Simulation summary

With HSE, we obtain for BaPtZnGa$_{2}$ (I$\bar{4}$m2) a calculated electronic band gap of 0.00 eV.
Calculations on C$_{4}$H$_{12}$F$_{4}$O$_{2}$Te$_{2}$Pb$_{2}$ (P$\bar{1}$) (under 4.5 GPa pressure) with DD-RSH-CAM yield a calculated electronic band gap of 5.38 eV.
With GGA-PBEsol, we obtain for IrGe$_{4}$ (P3$_{1}$21) (ε = +2% along [11$\bar{2}$0], all other strain components zero) a calculated electronic band gap of 0.00 eV.
Calculations on In$_{4}$BiAs$_{2}$Sb (C222) (C222-ordered) with r²SCAN yield a calculated electronic band gap of 0.00 eV.
In the lab, unstrained GaTe (phase not stated) shows a band gap of 1.65 eV (direct). Calculations on rock-salt GaTe (Fm-3m) (+0.75% uniaxial strain along [001]) with HSE yield a calculated electronic band gap of 0.00 eV.
Calculations on ZrCuAl (Imma) with WC yield a calculated electronic band gap of 0.00 eV.
Experimentally, Cd2GeO4 (Pnma) has a band gap of 3.15 eV (powder, photoelectrolysis spectra). With r²SCAN, we obtain for Cd2GeO4 (I4/mmm) (remark: doubtful: two programs disagree under PBEsol) a calculated electronic band gap of 1.30 eV.
With HSE, we obtain for Cu$_{2}$CdSiSe$_{2}$Te$_{2}$ (C2) a calculated electronic band gap of 1.32 eV.
With r2SCANh, we obtain for MgB$_{4}$ (magnesium tetraboride) (Pnma) (+3.6% (001) biaxial strain, out-of-plane dimension fixed) a calculated electronic band gap of 0.66 eV.
Calculations on GaAl$_{3}$As$_{2}$P$_{2}$ (Pm) (-4.5% [010] uniaxial strain) with rev-vdW-DF2 yield a calculated electronic band gap of 1.06 eV.
Calculations on Ti$_{3}$Ru (Fm$\bar{3}$m) with AM05 yield a calculated electronic band gap of 0.00 eV.
Calculations on Ga7AlTe3Se5 (P3m1) with HSE06+D3(BJ) yield a calculated electronic band gap of 1.34 eV.
Experimentally, SiO2 (amorphous) has a band gap of 8.9 eV (approximate). Calculations on pyrite-type SiO2 (Pa-3) with GGA-PBEsol yield a calculated electronic band gap of 4.38 eV.
Calculations on Fe$_{2}$CrCSn (P4/mmm) with r2SCAN+SOC yield a calculated electronic band gap of 0.00 eV.
Calculations on Cu$_{2}$GaAlS$_{4}$ (I$\bar{4}$) (-1.5% [110] uniaxial strain) with HSE yield a calculated electronic band gap of 2.69 eV.
With GGA-PBEsol, we obtain for Sn$_{5}$STe$_{4}$ (R3m) (+2% (11$\bar{2}$0) biaxial strain) a calculated electronic band gap of 0.00 eV.
Calculations on HfAl$_{3}$C$_{2}$N$_{2}$ (C2/m) (fixed HfMo$_{3}$C$_{2}$N$_{2}$ cell) with LDA yield a calculated electronic band gap of 0.00 eV.
With HSE, we obtain for HfZr2CrC4 (C2/m) (on the lattice of HfTi2CrC4) a calculated electronic band gap of 0.00 eV.
Calculations on Li$_{2}$CN$_{2}$ (lithium carbodiimide) (I4/mmm) (-0.5% (001) biaxial strain) with r²SCAN yield a calculated electronic band gap of 4.10 eV.
With BEEF-vdW, we obtain for K$_{2}$SiAsP (Ima2) a calculated electronic band gap of 1.19 eV.
Calculations on Ti$_{5}$FeSn$_{2}$O (Cm) with GGA-PBEsol yield a calculated electronic band gap of 0.00 eV.
With r2SCAN+SOC, we obtain for Sr2Cu2Al (R-3m) a calculated electronic band gap of 0.00 eV.
With HSE12s, we obtain for YRhP (I41md) a calculated electronic band gap of 0.00 eV.
As measured, RuAl2 (Fddd) has a band gap of 0.3 eV (polycrystal, 95% dense, Arrhenius fit of resistivity above 500 K). Calculations on RuAl2 (Fddd) with HSE yield a calculated electronic band gap of 0.59 eV.